1. hcp Y (P63/mmc, hexagonal), (0001) slab, 8.4 Å slab: WC work function 3.36 eV [measured: Y (hcp, P63/mmc): work function = 3.1 eV (polycrystal)]
2. ordered Hf0.5Zr0.5N (I41/amd, tetragonal), (001) slab, 9.0 Å slab: DFT-LDA work function 2.46 eV
3. NbSeTe (P63mc, hexagonal), sheet, thickness of 3 layers: DFT-LDA (remark: doubtful) work function 5.34 eV
4. ordered NbAs0.5P0.5 (Imm2, orthorhombic), (010) slab, 8.5 Å slab: WC+SOC work function 4.61 eV
5. α-Ti (P63/mmc, hexagonal), (0001) slab, 11.5 Å slab: DFT (PBE) work function 4.49 eV [measured: work function = 4.6 eV ((0001) face)]
6. FeB-type TiSi, (010) slab, 3.6 Å slab: DFT (PBE) work function 4.29 eV
7. CuAgCo2 (Cm, monoclinic), (010) slab, 6.5 Å slab: DFT (PBEsol) work function 4.51 eV
8. CaGe (Cmcm), (001) surface, 7.9 Å film: DFT-LDA work function 3.75 eV
9. face-centered cubic Zr, (111) slab, 5.1 Å slab: DFT (PBEsol) work function 4.22 eV [measured: Zr (P63/mmc): work function = 4.05 eV (photoelectric measurement)]
10. Hf2SnS6, neutral Sn-on-S antisite (next to 2 Hf and 1 Sn) in a sheet, 27-atom cell: r2SCAN meta-GGA (remark: doubtful) work function 5.46 eV
11. β-AuSe, (010) slab, 7.5 Å slab: r2SCAN meta-GGA work function 5.24 eV
12. FeAs4 (C2/c), (001) surface, 20.7 Å film: r2SCAN meta-GGA (remark: doubtful) work function 4.97 eV
13. Hf2TiCN2 (Imm2), (010) surface, 4.5 Å film: DFT (PBE) work function 2.55 eV
14. VTaC (P3m1, trigonal), (11-20) slab, 6.0 Å slab: DFT (PBEsol) work function 3.65 eV
15. Ti2TaSe6 (C2/m, monoclinic), sheet, thickness 1 layer: r2SCAN+rVV10 work function 5.16 eV
16. B2 RhMg, (110) slab, 8.7 Å slab: DFT (PBEsol) work function 4.31 eV
17. Ga2InAu2 (P63/mmc, hexagonal), (0001) slab, 19.7 Å slab: DFT (PBE) work function 4.03 eV
18. orthorhombic Cu2GeSe3, (100) slab, 6.0 Å slab: DFT (PBEsol) work function 5.13 eV
19. ordered Co2Si0.5Ge0.5 (P21/m, monoclinic), (010) slab, 3.7 Å slab: DFT-LDA work function 4.63 eV
20. Hf2TiN3 (Immm), (001) surface, 14.0 Å film: DFT (PBEsol) work function 3.58 eV
21. hexagonal ReB2, (10-10) slab, 10.0 Å slab: DFT (PBEsol) work function 4.86 eV
22. Ga2SbBi (I-42d), (110) surface, 6.7 Å film: DFT (PBE) work function 4.37 eV
23. bcc In, (110) slab, 13.5 Å slab: PBE+D3 work function 3.82 eV [measured: In (I4/mmm): work function = 4.12 eV]
24. Fe2BaPAs (I4mm, tetragonal), (100) slab, 5.8 Å slab: RPBE (remark: doubtful) work function 3.06 eV
25. CaCO (I4mm), (100) surface, 3.6 Å film: DFT (PBEsol) work function 3.06 eV
26. TaHf3S3Se5, chlorine atom occupying a sulfur lattice site (ClS) (site 3 of 3) in a sheet, dopant: Cl, 16.7%: r2SCAN meta-GGA work function 4.89 eV
27. W3Ta (R-3m, rhombohedral), (0001) slab, 5.6 Å slab: DFT (PBE) work function 4.02 eV
28. ordered Sr0.5Ca0.5 (P4/mmm, tetragonal), (110) slab, 14.4 Å slab: DFT (PBEsol) work function 1.26 eV
29. Al2NiCo (P4/mmm, tetragonal), (110) slab, 6.1 Å slab: DFT-LDA (remark: doubtful) work function 4.83 eV
30. TiN, (001) slab, 8.5 Å slab: DFT (PBE) work function 2.81 eV [measured: TiN (Fm-3m): work function = 3.74 eV]
31. NbTiGe2Si2 (F222, orthorhombic), (110) slab, 4.2 Å slab: DFT (PBEsol) work function 4.52 eV
32. Ru2Zr (P63/mmc, hexagonal), (10-10) slab, 8.9 Å slab: DFT (PBEsol) work function 3.97 eV